Computed values

| Crystal | Space group | System | experiment | Method | Result |
|---|---|---|---|---|---|
| Ru2CB | R-3m, rhombohedral | - | - | DFT-PBEsol | electronic density of states near the Fermi level (within about 0.2 eV) 0.486 states/eV per atom; mean magnitude of the group velocity on the Fermi surface 4.441 10⁵ m/s |
| CsCl-type ZrRu | - | 4 GPa | ZrRu (Pm-3m) at ambient pressure: volume = 17.21 Å³/atom (diffraction) | PET-OMat-S (machine-learned potential) | average volume per atom 17.1 Å³ per atom |
| ordered Hf0.25Zr0.75S2 | R-3m, rhombohedral | - | - | DFT-r2SCAN | formation energy from the elements -1.51 eV per atom |
| cubic BaZrO3 | Pm-3m, cubic | 6 GPa | BaZrO3 (Pm-3m) at ambient pressure: volume = 14.73 Å³/atom (diffraction) | PET-OMat-S (machine-learned potential) | average volume per atom 14.6 Å³ per atom |
| spinel LiV2O4 | - | ε_biax = +1.5% in the (001) plane | - | DFT-PBEsol | net spin moment 0.39 Bohr magnetons per atom |
| RuCo5Ni2Al18 | Cm, monoclinic | - | - | DFT-PBE | maximum site-projected spin moment 0.000 μB |
| Co | Fm-3m | - | density = 8.8 g/cm³ (fcc, 298 K), a = 3.544 Å (β, fcc, 298 K) | DFT-PBEsol | mass per unit volume 9.409 g cm⁻³; mean NN distance 2.450 Å; length of lattice vector a 3.465 Å; Co-site bond length averaged over the 12 nearest neighbours 2.450 Å |
| ordered Sc0.6In0.4N | C2/m, monoclinic | - | - | DFT-HSE06 | calculated E_g^dir 2.873 eV |